Calculated properties

Calculations on SrZrTeO6 (P312) with r2SCAN meta-GGA yield a theoretical minimum vertical band gap of 3.489 eV. Calculations on ThOF2 (#59) with r2SCAN meta-GGA yield a theoretical minimum vertical band gap of 5.058 eV. With HSE06 hybrid DFT, we obtain for Ac2HfN2Se2 (I4/mmm) a theoretical minimum vertical band gap of 2.070 eV and a median optical transition energy of 6.643 eV. When InGaS3 (P61) is measured, the band gap is 2.73 eV (imaging spectroscopic ellipsometry). With HSE06+D3(BJ), we obtain for InGaS3 (#36) a theoretical minimum vertical band gap of 2.959 eV.